Simulation summary

formula  space group  case  experimental value  functional  remark  result
hexagonal ZrMoS4  P-6m2  Mo_{Zr}^{0} center, 24-atom host supercell  -  LAK  -  density of states within about 0.4 eV of the Fermi level 0.291 states/eV per atom
tetragonal Ti2Pt2SnPb  P-4m2  -  -  MACE-MPA-0 (machine-learned potential)  -  energy of mixing from TiPtSn and TiPtPb in the F-43m structure -6.269 meV/atom
baddeleyite TiO2  -  Zr_{Ti} center, 1-in-8 replacement  undoped TiO2 (anatase, I41/amd): band gap = 3.14 eV (powder, single-beam photoacoustic spectroscopy)  PBE0  -  calculated widest gap near the Fermi level 4.631 eV; calculated gap between filled and empty levels 4.631 eV
VSSe  P63mc  sheet, 2 layers  -  PBE+D3(BJ)  -  density of states within about 0.2 eV of the Fermi level 0.343 states/eV per atom; spin polarisation near the Fermi level -19.74 %; largest spin moment on one atom 0.854 μB
rhombohedral Y2ScGaN4  R3m  -  -  PET-OMAD-S (machine-learned potential)  -  elastic constant C44 77.56 GPa
monoclinic In6Se5S  Cm  2D sheet, 1 monolayer  -  r2SCAN+D3(BJ)  doubtful  hole mass (harmonic mean over directions) 5.962 m_e
orthorhombic MoO3  -  2D sheet, 1 monolayer  MoO3 (Pnma): ionisation energy = 9.5 eV  rev-vdW-DF2  -  ionization potential 8.68 eV
GeSi3  Pmn21  (100) surface, 5.8 Å film, hydrogen-capped  -  HSE06@PBE  -  calculated smallest direct gap 2.143 eV
rhombohedral GeS  R3m  -  GeS (alpha-SnS type, Pnma): bulk modulus = 40.7 GPa  rev-vdW-DF2  -  bulk modulus 44 GPa
GeSi5  P3m1  -  -  PBE  -  lattice constant a 3.887 Å; lattice constant c 19.27 Å
rhombohedral GaAl3P3As  R3m  (11-20) facet, thickness t = 9.7 Å  -  r2SCAN+rVV10  doubtful: it includes the strain energy of another functional's geometry  surface energy 1.09 J/m2
Ge-III  -  (0 0 1) facet, H-capped slab of thickness 9.0 Å  -  HSE06  -  calculated band gap 1.89 eV
sudovikovite (PtSe2)  -  2D sheet, 1 monolayer  -  rVV10  -  calculated smallest direct gap 1.423 eV
monoclinic NaAgCl2  P2/m  Vac_{Na}^{0} center (site 2 of 2), 24-atom host supercell  -  PBE  -  net spin moment of the cell 0.994 μB; largest spin moment on one atom 0.106 μB
NiS  -  (001) slab, roughly 14 angstroms thick  -  PBE  -  work function 5.19 eV
hexagonal TaNb2N3  P-6m2  Nb_{Ta}^{0} center, 24-atom host supercell  -  AM05  -  density of states within about 0.4 eV of the Fermi level 0.115 states/eV per atom
triclinic Hf3WO8  P1  -  -  CHGNet 0.3.0 (machine-learned potential)  -  volume 11.9 Å³/atom
monoclinic ordered Sn0.2Si0.8  Cm  Sn_{i}^{0} center, Si-rich environment, 30 atoms per supercell  -  MACE-MPA-0 (machine-learned potential)  -  formation energy 2.35 eV
trigonal In2GaAsSb2  P3m1  (11-20) facet, thickness t = 8.8 Å  -  PBEsol  -  electron affinity 3.97 eV
Ni2GeSi  Pmn21  (010) surface, 10.7 Å film  -  PBE  -  work function 4.64 eV
Nb4CoSi  P4/mcc  (101) surface, 5.8 Å film  -  r2SCAN  -  density of states within about 0.2 eV of the Fermi level 0.949 states/eV per atom
tetragonal Ni2TlSe2  I4/mmm  -  -  PBE  -  density of states within about 0.2 eV of the Fermi level 0.926 states/eV per atom
B2 AlCo  Pm-3m  -  -  PET-OMat-S (machine-learned potential)  -  volume 11.6 Å³/atom
NaTl  Fd-3m  (001) surface, 13.4 Å film  -  PBE  -  work function 3.00 eV